Computed values

YbMn4Be10As10 [C2/m] by HSE06 hybrid DFT -> computed band gap 0.7 eV
Ir7PtBi6Sb3S7 [R3], gap: G0W0, wavelength: 248, period: 100, width: 30, height: 150 by r2SCAN+rVV10 with the gap of G0W0@r2SCAN, with independent particles -> n (film, λ = 248 nm) 2.74, extinction coefficient k of the film at 248 nm 2.67
BaSe2 [P3121] by HSE06 hybrid DFT -> computed band gap 1.1 eV
CoNiSi4 [R-3m] by r2SCAN meta-GGA -> enthalpy of formation -0.4 eV/atom
BaLaScZrO6 [C2/m] by r2SCAN, harmonic -> minimum optical phonon frequency at q = 0 (r2SCAN, imaginary given as negative) 47 cm-1, r2SCAN maximum zone-center phonon frequency without the nonanalytic correction 752 cm-1, lowest phonon frequency at cell-doubling wave vectors from r2SCAN (negative values denote imaginary modes) 52 cm-1, r2SCAN most negative phonon frequency (0 if no imaginary modes) 0 cm-1, max. phonon freq. (r2SCAN) 754 cm-1, average phonon frequency (r2SCAN) 297 cm-1
YSb3Se6 [P21/c], gap: HSE06, wavelength: 1310, height: 262 by r2SCAN with the gap of HSE06, with independent particles -> max. principal RI (λ = 1310 nm) 3.41
radium sulfide [Fm-3m] by HSE06 hybrid DFT -> computed smallest direct band-gap energy Eg,dir 3.34 eV
ScNi2B2C [Cmcm], (111) surface, no spin by r2SCAN meta-GGA (remark: perhaps lowered by a distortion) -> γ_surf 1.8 J m⁻²
LiGa2Al4SnAs7 [R3m] by r2SCAN meta-GGA -> enthalpy of formation -0.5 eV/atom
Sc3Zn2Al6Ge [Pmmm] by phonons alone in r2SCAN, at 300 K -> electronic mean free path ℓ at T = 300 K calculated with r²SCAN 13.9 nm
Mg2As2Te2Se3 [P-3m1], temperature: 600, bands: hse06, carriers: electrons, doping: 19 by r2SCAN's bands fitted to HSE06's (with spin-orbit coupling) -> input bandgap (HSE06+SOC) 1.18 eV
K6Mg3As4S13 [R3c], (02-21) surface by r2SCAN meta-GGA (remark: may be polar) -> γ_surf 0.4 J m⁻²
Ti3Po2O10 [Pbcn] by HSE06 hybrid DFT -> computed smallest direct band-gap energy Eg,dir 3.76 eV, computed Eg^SOC 2.84 eV, ρ_calc 6.93 g/cm3, decomposition energy (negative if stable) 23 meV atom⁻¹
Na3PO4 [P-43n] by r2SCAN meta-GGA -> net magnetization 0.0 μB/atom
TlNbSe3 [P21/c], temperature: 300 by Boltzmann equation in r2SCAN+rVV10 -> average κL at 300 K (BTE, r2SCAN) 0.75 W m-1 K-1, smallest eigenvalue of the κL tensor at 300 K (r2SCAN-BTE) 0.36 W m-1 K-1, ratio of maximum to minimum directional lattice thermal conductivity at 300 K from the Boltzmann transport equation with the r2SCAN functional 4.17, mean relative phonon linewidth at 300 K (BTE, r2SCAN) 5.00 %, r2SCAN BTE coherent share of κ_lat at 300 K 18.00 %
diniobium nitride [Pnnm], spin-orbit: if heavy by r2SCAN meta-GGA -> electrical resistivity of a square nanowire 8 nm wide at 300 K (r2SCAN, with any SOC correction) 26.9 μΩ·cm
CaSi2B2O8 [P-3] by r2SCAN meta-GGA -> volume 11 Å³/atom [experimental value: CaSi2B2O8 (Pnma): volume = 10.45 Å³/atom (298 K, diffraction)]
TiCu4Si [Cmcm] by r2SCAN meta-GGA -> volume 13 Å³/atom
MgBeC [P4/nmm] by r2SCAN+rVV10 -> bulk modulus 146 GPa
Hg3FeS4(110) [Pmm2] by r2SCAN meta-GGA -> γ_surf 0.3 J m⁻²
vanadyl arsenate [P4/n], temperature: 300 by Boltzmann equation in PET-MAD, on a structure that the potential relaxed and DFT didn't -> off-diagonal fraction κOD/κL at 300 K (phonon Boltzmann transport, MLFF) 3.54 %, relative contribution of four-phonon processes to the scattering of heat-carrying modes at 300 K, from the Boltzmann transport equation with a machine-learned potential 7.6 %, mean free path above which phonons carry half of the heat at 300 K (Boltzmann transport, machine-learned potential) 39.5 nm, a-axis lattice thermal conductivity at 300 K (BTE, machine-learned potential) 10.98 W m-1 K-1, MLIP-based phonon thermal conductivity in the b direction at 300 K from Boltzmann transport theory 10.98 W m-1 K-1, MLIP-based BTE lattice thermal conductivity along c at 300 K 2.96 W m-1 K-1
Y2Pt2O7 [Pnma] by HSE06 hybrid DFT -> computed smallest direct band-gap energy Eg,dir 3.12 eV, ρ_calc 8.65 g/cm3, decomposition energy (negative if stable) 68 meV atom⁻¹
CaZn2 [P63/mmc], (0001) surface by r2SCAN meta-GGA -> work function 2.3 eV
Na3Sc3Zr2O6N2 [R-3m] by r2SCAN+rVV10 -> volume 12 Å³/atom